Calculated properties

| formula | space group | case | theory | remark | result | experiment |
|---|---|---|---|---|---|---|
| TiHf3P4 | P3m1 | - | r2SCAN | - | formation energy per atom -1.40 eV per atom | - |
| SrSi4O9 | P-6c2 | - | LAK | doubtful: it includes the strain energy of another functional's geometry | formation energy per atom -3.11 eV per atom | - |
| ZnHg2S3 | P-3m1 | - | PBEsol | - | electronic density of states near the Fermi level (within about 0.2 eV) 0.391 states/eV per atom | - |
| BaPbPCl | R3m | - | r2SCAN | - | atomic volume 32.8 Å3/atom | - |
| VCo6Ge | P4/mmm | -1% biaxial strain in the (001) plane | r2SCAN | doubtful | net spin moment 0.83 Bohr magnetons per atom | - |
| VTi2Te4 | P-1 | +2.4% isotropic strain within the (001) plane | r2SCAN | doubtful | atomic volume 25.8 Å3/atom | - |
| Cr3As2O8 | P-1 | - | PBEsol | not the ground state | me* 0.56 m₀ | - |
| TlFe6Ge | P4/mmm | - | PET-OMat-S (machine-learned potential) | - | atomic volume 13.1 Å3/atom | - |
| HfZr5Se6 | P-62m | - | SevenNet-0 (machine-learned potential) | - | atomic volume 23.3 Å3/atom | - |
| ZnSb4Te7 | P-3m1 | - | r²SCAN+rVV10 | doubtful: the gap is so narrow that the bands may be crossed or inverted | calculated minimum direct band gap 0.314 eV | - |
| In5Al3P4Sb4 | R3m | - | HSE06 | - | calculated minimum direct band gap 0.229 eV | - |
| Ga3In2As5 | Imm2 | +3% isotropic strain within the (001) plane | WC | - | E(ε) − E(0) 12.11 meV per atom; mean in-plane normal stress in the tension-positive convention 2.463 GPa | - |
| InSc6YN8 | C2/m | - | rSCAN | - | formation energy per atom -1.87 eV per atom | - |
| BiScNa2Se2S2 | P2/m | ε_biax = +1.5% in the (001) plane, all other strains zero | HSE06 | - | strong-absorption onset (α = 10 μm⁻¹) 3.219 eV; R at 589 nm 23.02 %; n at 589 nm 2.844; k at 589 nm 0.000; n at 193 nm 1.418; k at 193 nm 2.079 | - |
| aluminum orthotantalate | P1 | - | PBEsol | - | atomic volume 10.2 Å3/atom | AlTaO4 (C2/m): volume = 11.73 Å³/atom (diffraction) |
| CsRbLi2Br4 | Imm2 | - | r2SCAN | doubtful | hole effective mass (harmonic mean over directions) 1.320 m₀ | - |
| GaPbIO6 | P312 | - | r2SCAN | - | formation energy per atom -1.17 eV per atom | - |
| Sn2GeS6 | P-3m1 | - | TPSS | - | hole effective mass (harmonic mean over directions) 1.286 m₀ | - |
| NbCsRb2O4 | I-42m | - | SevenNet-0+D3(BJ) (machine-learned potential) | - | atomic volume 24.6 Å3/atom | - |
| Pb3Cl2Br4 | P-3m1 | - | rVV10 | - | formation energy per atom -1.24 eV per atom | - |
| MgGeS3 | Pnma | - | r²SCANh | - | calculated minimum direct band gap 1.163 eV; median of the optical transition energies 4.163 eV | - |
| PdRuTi6 | Pm-3 | - | HSE06 | - | calculated band gap Eg 0.00 eV | - |
| BaLuLiS2Te | Cmcm | - | HSE06 | - | calculated minimum direct band gap 2.078 eV | - |
| Al4GaN2P3 | I-4m2 | - | TM | - | calculated band gap Eg 0.00 eV | - |